DFT results

Compound  Space group  Theory  Result  measured
YPd6Pb  Fm-3m, No. 225  PBEsol  calculated bandgap energy 0.00 eV  -
Zr5Sn3O  P6_3/mcm, No. 193  phonons alone in r²SCAN, at 300 K  electron mean free path at 300 K 3.7 nm  -
Fe2N  P6_3/mmc, No. 194  r2SCAN  mean atomic volume 9.9 A^3/atom  Fe2N (P-31m): volume 9.75 Å³/atom (diffraction)
CsBeF3  Pm-3m, No. 221  HSE06  calculated minimum vertical gap between the valence and conduction bands 7.48 eV  -
pseudowollastonite (CaSiO3)  C2/c  r2SCAN  low-frequency dielectric constant 9.1  CaSiO3 (wollastonite, P-1): static permittivity 6.57 (60 Hz, 250 mesh powder in liquid, powder in dielectric liquid)
K8Li6Be6SiF30  P3, No. 143  r²SCAN+rVV10  magnetic moment 0.00 μB/atom  -
Sr5Hg7Ti12O36  Immm, No. 71  r2SCAN  mass density 7.16 g/cm3; E_compound − E_competing phases 38 meV atom⁻¹; cohesion energy 5.50 eV per atom  -
HfNbCS2  P3m1, No. 156  optB86b-vdW  mean atomic volume 16.8 A^3/atom  -